Simulation summary

Experiment gives CsCu2Br3 (Cmcm) a volume of 29.52 Å³/atom (diffraction). We ran PBE on CsCu2Br3 in Cmcm and found that its mean atomic volume is 31.3 Å³/atom.
When tetragonal CdMg2S4Sn in #123 is calculated with MACE-MPA-0 (machine-learned potential), the mean atomic volume is 20.8 Å³/atom.
When PdIrGe in P63/mmc is calculated with PET-MAD-S 1.6 (machine-learned potential), the mean atomic volume is 14.5 Å³/atom.
We ran PBE on orthorhombic BiLiO6Ti2 in #25 (+2.4% [100] uniaxial strain) and found that its mean atomic volume is 13.7 Å³/atom.
We ran PBE on orthorhombic O6PbSrTi2 in #25 and found that its mean atomic volume is 13.9 Å³/atom.
We ran PBE+D3(BJ) on hexagonal ordered W0.75Mo0.25S2 in #187 and found that its mean atomic volume is 17.4 Å³/atom.
When hexagonal HfN2Si in #187 is calculated with PBE, the mean atomic volume is 10.1 Å³/atom.
We ran PBE on orthorhombic Si2Sn in #44 and found that its mean atomic volume is 25.2 Å³/atom.
When tetragonal Ge5HfN8 in #82 is calculated with PET-MAD-S 1.6 (machine-learned potential), the mean atomic volume is 11.9 Å³/atom.
When tetragonal AlGa2N3 in #119 is calculated with CHGNet 0.3.0 (machine-learned potential), the mean atomic volume is 11.3 Å³/atom.
We ran PET-MAD-S 1.6 (machine-learned potential) on tetragonal In2O6W in #136 ((001) biaxial strain, ε = -1%) and found that its mean atomic volume is 12.1 Å³/atom.
When Pb2NbZrO6 in P4/mmm is calculated with MACE-MPA-0 (machine-learned potential), the mean atomic volume is 14.4 Å³/atom.
We ran SevenNet-l3i5 (machine-learned potential) on Cd4TeO7 in F-43m and found that its mean atomic volume is 17.2 Å³/atom.
We ran r2SCAN on FeMn2CSn in P4/mmm (at 4 GPa) (remark: doubtful) and found that its mean atomic volume is 12.9 Å³/atom.
When monoclinic ordered CdS0.5Se0.5 in #5 is calculated with LDA, the mean atomic volume is 25.9 Å³/atom.
When monoclinic AlGa2InS6 in #8 (+1.5% [010] uniaxial strain) is calculated with PET-OMat-S (machine-learned potential), the mean atomic volume is 21.0 Å³/atom.
When trigonal Al2Ga3InSb6 in #156 is calculated with SevenNet-0 (machine-learned potential), the mean atomic volume is 31.2 Å³/atom.
As measured, CaO3Sn (Pm-3m) has a volume of 10.97 Å³/atom (diffraction). We ran optB88-vdW on cubic CaO3Sn and found that its mean atomic volume is 13.6 Å³/atom.
When Al2PAs in R3m (+1.5% biaxial strain in the (11-20) plane) is calculated with PBEsol, the mean atomic volume is 22.1 Å³/atom.
We ran PBEsol on trigonal AsIrPPb in #156 ((0001) biaxial strain, ε = -1%) and found that its mean atomic volume is 23.6 Å³/atom.
When orthorhombic Ge2NiPd in #31 (+1% [100] uniaxial strain) is calculated with PET-MAD-S 1.6 (machine-learned potential), the mean atomic volume is 14.8 Å³/atom.
When trigonal ordered Ge0.75Si0.25 in #156 ((0001) biaxial strain, ε = -2.25%) is calculated with PBE, the mean atomic volume is 22.2 Å³/atom.
We ran revPBE on tetragonal GeTi in #129 and found that its mean atomic volume is 17.2 Å³/atom.
We ran PBE on trigonal Al2CuPd in #164 and found that its mean atomic volume is 16.3 Å³/atom.